Calculated properties

hexagonal RuN₃O₃Br (space group P6₃mc, #186) was studied in PET-MAD-S 1.6+D3(BJ) (machine-learned potential), where its volume equals 18.7 Å³ per atom.
monoclinic ordered Mg₂SI₁.₅Br₀.₅ (space group Cm, #8) was studied in PET-OMat-S+D3(BJ) (machine-learned potential), where its shear modulus (Hill average) equals 14.67 GPa, its Young's modulus (Hill average) equals 37.70 GPa and its Poisson's ratio (Hill average) equals 0.284.
monoclinic strontium aluminum niobate (space group C2/m, #12) was studied in PBEsol, where its density equals 5.551 g/cm³, its mean distance to the nearest neighbour equals 2.062 Å, its lattice constant a equals 9.507 Å, its lattice constant b equals 5.489 Å, its lattice constant c equals 5.494 Å and its β of the conventional cell equals 125.3 °.
Within PET-OMat-S (machine-learned potential), monoclinic Nb₆Si₂BC (space group C2/m, #12) is found to have a lowest optical phonon at the zone centre (negative if imaginary) of 134.9 cm⁻¹.
orthorhombic TlMoOF₂ (space group Imma, #74) (Imma ordering) was studied in r2SCAN, where its density of states within about 0.4 eV of the Fermi level equals 0.482 states/eV per atom.
tetragonal Ta₂CrCN₂ (space group I4/mmm, #139) was studied in PBEsol, where its net magnetic moment equals 0.29 μB per atom.
Within HSE06, monoclinic Ga₂LaAg₃O₆ (space group C2/m, #12) is found to have a shortest distance from Ag to its first shell of neighbours of 2.076 Å and a longest distance from Ag to its first shell of neighbours of 2.081 Å.
Within MACE-MPA-0 (machine-learned potential), trigonal PtAl₂Fe₉ (space group P3̄m1, #164) (remark: without LO-TO splitting) is found to have a highest zone-center phonon frequency of 319 cm⁻¹.
cubic Ga₃ZnAu₂ (space group Pn3̄m, #224) was studied in optPBE-vdW, where its bulk modulus equals 55 GPa.
tetragonal ordered Sr₃Al₀.₅Ga₀.₅O (space group I4/mmm, #139) was studied in PBEsol, where its lattice constant a equals 7.206 Å, its lattice constant c equals 10.15 Å, its density equals 4.122 g/cm³ and its mean distance to the nearest neighbour equals 2.754 Å.
Within r2SCAN, ZrBi2 (space group Pnma) is found to have a density of states within about 0.4 eV of the Fermi level of 0.325 states/eV per atom.
Within r2SCAN, trigonal Sn₃Ge₂Si₇ (space group P3m1, #156) ((112̄0) in-plane biaxial strain of -2%) is found to have a strain normal to the (11-20) plane of 1.095 %.
Within mBEEF, LaBiS (space group P4/nmm) is found to have a refractive index at 193 nm of 1.627 and an extinction coefficient at 193 nm of 2.122.
cubic RhMo₃ (space group Pm3̄n, #223) ((110) in-plane biaxial strain of +0.75%) was studied in PBEsol, where its density of states within about 0.2 eV of the Fermi level equals 1.281 states/eV per atom, its energy relative to the unstrained cell equals 2.086 meV/atom and its mean in-plane stress, positive in tension equals 3.076 GPa.
monoclinic HgAg₄Ge₂O₇ (space group Cc, #9) was studied in MACE-MPA-0+D3(BJ) (machine-learned potential), where its shear modulus (Hill average) equals 12.43 GPa, its Young's modulus (Hill average) equals 35.07 GPa, its Poisson's ratio (Hill average) equals 0.410, its longitudinal speed of sound in a polycrystal equals 3.392 km/s, its transverse speed of sound in a polycrystal equals 1.324 km/s and its elastic Debye temperature equals 181.7 K.
Within MS0, In3BNAs3 (space group Cm) is found to have a computed band gap of 0.00 eV.
orthorhombic C₃H₂₀N₄O₁₀ (space group Fmm2, #42) was studied in r²SCAN+D3(BJ)-ATM (remark: doubtful), where its hole mass (harmonic mean over directions) equals 6.036 m_e.
alpha-molybdenum trioxide ((100) in-plane biaxial strain of +1.6%) was studied in rev-vdW-DF2, where its volume equals 12.9 Å³ per atom. As measured, unstrained MoO3 (Pnma) has a volume of 12.69 Å³/atom (diffraction).
Within BEEF-vdW, Lu2NO (space group Fd-3m) is found to have a density of states within about 0.4 eV of the Fermi level of 0.229 states/eV per atom.
Within DD-r²SCANH, orthorhombic cesium orthovanadate (space group Imm2, #44) is found to have a computed smallest direct gap of 6.604 eV.
Within PBEsol, cubic GaV₃C (space group Pm3̄m, #221) (in the unit cell of Ti₃GaC) is found to have a bulk modulus of 110 GPa.
Within LDA, C2H18CdN2O12S2 (space group P-1) (at 0.5 GPa) is found to have a computed band gap of 4.54 eV.
Within r²SCANh, monoclinic ordered K₀.₅Rb₀.₅CdIrCl₆ (space group C2, #5) is found to have a computed band gap of 3.46 eV.
trigonal PtNiO₄ (space group P3̄m1, #164) (uniaxial strain ε = -1% along [0001]) was studied in r²SCAN+SOC, where its computed smallest direct gap equals 0.663 eV.
Within r2SCAN, tetragonal Sn₂CoCa (space group P4/nmm, #129) (under 6 GPa) is found to have a density of states within about 0.2 eV of the Fermi level of 0.630 states/eV per atom.
triclinic C₆H₁₂Bi₂O₈ (space group P1̄, #2) was studied in HSE06+D3, where its computed smallest direct gap equals 3.231 eV.
Within optB88-vdW, hexagonal AlFe₆Ge (space group P6̄m2, #187) (spins antiparallel between neighbouring (0001) planes) is found to have a net magnetic moment of 0.01 μB per atom.
tetragonal La₂AsN (space group P4/mmm, #123) (uniaxial strain ∥ [110]: +2.4%, transverse dimensions constant) was studied in PBEsol+D3, where its computed band gap equals 0.00 eV.
trigonal Pd₂PtCoSi₅ (space group P3m1, #156) (uniaxial strain ε = -3% along [0001]) was studied in PET-MAD-S 1.6 (machine-learned potential), where its volume equals 15.1 Å³ per atom.
cubic Pd₇Ta (space group Fm3̄m, #225) was studied in PET-MAD-S 1.6 (machine-learned potential) (remark: without LO-TO splitting), where its highest zone-center phonon frequency equals 220 cm⁻¹.
Within PBEsol, cubic Hg₃MnSe₄ (space group P4̄3m, #215) ((111) in-plane biaxial strain of +0.5%) is found to have a density of states within about 0.2 eV of the Fermi level of 0.063 states/eV per atom, a spin polarisation near the Fermi level of 63.34 %, a largest spin moment on one atom of 4.146 μB, a magnetocrystalline anisotropy (positive for an easy axis) of 0.000 meV/atom, a magnetocrystalline anisotropy per volume (positive for an easy axis) of -0.002 MJ/m³ and an energy relative to the unstrained cell of 0.308 meV/atom.
Within DD-r²SCANH, cubic Cs₆TeSO₈F₂ (space group F4̄3m, #216) is found to have a computed smallest direct gap of 6.772 eV.